First-principles data

[HISS] CN (Pnnm): V/N = 6 Å³/atom
[r²SCAN] B2 nickel monoaluminide (Pm3̄m), +1% uniaxial strain along [110]: V/N = 12 Å³/atom [observed: unstrained NiAl (Pm-3m): volume = 11.96 Å³/atom (diffraction)]
[r²SCAN] calcium hafnate (C2/m): V/N = 14 Å³/atom
[PET-OMAD-S (machine-learned potential)] Pt₄Pd₅Au₃ (Cm): V/N = 15 Å³/atom
[PET-MAD-S 1.6 (machine-learned potential)] Hf₆PtAl₂ (P6̄2m): V/N = 20 Å³/atom
[PET-MAD-S 1.6 (machine-learned potential)] Bi2O2Se (I4/mmm), -1.5% biaxial strain in the (110) plane: V/N = 18 Å³/atom [observed: unstrained Bi2O2Se (I4/mmm): volume = 18.49 Å³/atom (diffraction)]
[vdW-DF3-opt2] Sc6Au4AlIn (I4/mmm): V/N = 20 Å³/atom
[r2SCAN+SOC] Hg₂MgSSe₂ (P3m1): V/N = 27 Å³/atom